Simulation summary

NiFe in Pm3̄m, No. 221 | DFT (PBEsol) | near-Fermi-level density of states (DOS, window half-width ≈ 0.2 eV) 1.597 states/eV per atom | mean carrier speed at the Fermi energy 2.603 10⁵ m/s | DOS spin polarization near EF -79.15 % | highest spin moment of any atom 2.725 μ_B [observed: NiFe (alloy, Fm-3m): ordered moment = 2.6 μB (for Fe, neutron diffuse scattering)]
VGe₂As, two-dimensional crystal, biaxial in-plane strain ε = +1% | DFT (PBE) | near-Fermi-level density of states (DOS, window half-width ≈ 0.2 eV) 0.461 states/eV per atom | strain energy 0.938 meV/atom | average in-plane stress (tensile positive) 0.509 N/m
K₂ZrMoO₆ in P4/mmm, No. 123, under an applied pressure of 6 GPa | DFT (PBE) | near-Fermi-level density of states (DOS, window half-width ≈ 0.2 eV) 0.115 states/eV per atom
Sr₂NbTiO₆ in P4/mmm, No. 123, sheared by +1.5% between the [110] and [001] axes | AM05 | near-Fermi-level density of states (DOS, window half-width ≈ 0.2 eV) 0.199 states/eV per atom
TiHfCN in P4/mmm, -2.4% biaxial strain in the (100) plane | DFT (PBEsol) | near-Fermi-level density of states (DOS, window half-width ≈ 0.2 eV) 0.289 states/eV per atom | mean carrier speed at the Fermi energy 6.751 10⁵ m/s | strain energy 25.31 meV/atom | mean biaxial stress (tension positive) -16.11 GPa
HfVN₂ in P4/mmm, No. 123 | r2SCAN meta-GGA (remark: not the ground state) | near-Fermi-level density of states (DOS, window half-width ≈ 0.2 eV) 0.341 states/eV per atom | mean carrier speed at the Fermi energy 4.714 10⁵ m/s | DOS spin polarization near EF 44.79 % | highest spin moment of any atom 1.877 μ_B
SnSi₄CGe₄ in R3m, No. 160 | DFT (PBEsol) | near-Fermi-level density of states (DOS, window half-width ≈ 0.2 eV) 0.131 states/eV per atom
CoPtSi₄ in P4/mmm, No. 123 | DFT (PBE) | near-Fermi-level density of states (DOS, window half-width ≈ 0.2 eV) 0.216 states/eV per atom
NaKNbSe₂ in P3m1, No. 156 | DFT (PBE) | near-Fermi-level density of states (DOS, window half-width ≈ 0.2 eV) 0.522 states/eV per atom
NiAg in R3̄m, No. 166 | DFT (PBEsol) | near-Fermi-level density of states (DOS, window half-width ≈ 0.2 eV) 1.095 states/eV per atom | mean carrier speed at the Fermi energy 3.020 10⁵ m/s | DOS spin polarization near EF -57.10 % | highest spin moment of any atom 0.369 μ_B
TiMo in Cmmm, No. 65, under uniaxial strain of +1% in the [010] direction, other dimensions fixed | DFT (PBE) | near-Fermi-level density of states (DOS, window half-width ≈ 0.2 eV) 1.212 states/eV per atom | mean carrier speed at the Fermi energy 4.367 10⁵ m/s | strain energy 0.900 meV/atom | σ_uniaxial (tensile > 0) 2.493 GPa
AuNi₃Sn₄ in P2/m, No. 10 | DFT (PBE) | near-Fermi-level density of states (DOS, window half-width ≈ 0.2 eV) 0.498 states/eV per atom
ordered Hf₀.₅Zr₀.₅B in P4/mmm, No. 123 | DFT (PBE) | near-Fermi-level density of states (DOS, window half-width ≈ 0.2 eV) 0.573 states/eV per atom | mean carrier speed at the Fermi energy 6.437 10⁵ m/s
Sr₂BiNbO₆ in P4/mmm, No. 123 | DFT (PBE) | near-Fermi-level density of states (DOS, window half-width ≈ 0.2 eV) 0.132 states/eV per atom
TiTaNbN3 in Imm2 | DFT (PBE) | near-Fermi-level density of states (DOS, window half-width ≈ 0.2 eV) 0.403 states/eV per atom
GeIn₂S₂Te₂ in I4̄m2, No. 119 | DFT (PBE) | near-Fermi-level density of states (DOS, window half-width ≈ 0.2 eV) 0.321 states/eV per atom
TiVO4 in I-4m2 | DFT-LDA | near-Fermi-level density of states (DOS, window half-width ≈ 0.2 eV) 0.564 states/eV per atom | DOS spin polarization near EF 86.07 % | highest spin moment of any atom 0.826 μ_B
NbMoS₂Se₂ in P3m1, No. 156, (0001)-plane biaxial strain: +1.6% | r2SCAN meta-GGA | near-Fermi-level density of states (DOS, window half-width ≈ 0.2 eV) 0.471 states/eV per atom
Hf₂ZrMoN₄ in P3m1, No. 156 | DFT (PBE) | near-Fermi-level density of states (DOS, window half-width ≈ 0.2 eV) 0.386 states/eV per atom
TaNb2W4Al in P4/mmm, +3.6% biaxial strain in the (110) plane | DFT-LDA | near-Fermi-level density of states (DOS, window half-width ≈ 0.2 eV) 0.948 states/eV per atom
ZrTi₂VSi₄ in Pmmm, No. 47, under an applied pressure of 6 GPa | r2SCAN+D3(BJ)-ATM | near-Fermi-level density of states (DOS, window half-width ≈ 0.2 eV) 0.518 states/eV per atom
InBSb2 in Pmma | LDA (VWN) | near-Fermi-level density of states (DOS, window half-width ≈ 0.2 eV) 0.320 states/eV per atom
ψ-Au₃In₂, (0001)-plane biaxial strain: +1% | DFT (PBE) | near-Fermi-level density of states (DOS, window half-width ≈ 0.2 eV) 0.295 states/eV per atom | strain energy 1.913 meV/atom | mean biaxial stress (tension positive) 1.396 GPa
PdNiGe₂ in Pmn2₁, No. 31, -1% [001] uniaxial strain | DFT-LDA | near-Fermi-level density of states (DOS, window half-width ≈ 0.2 eV) 0.322 states/eV per atom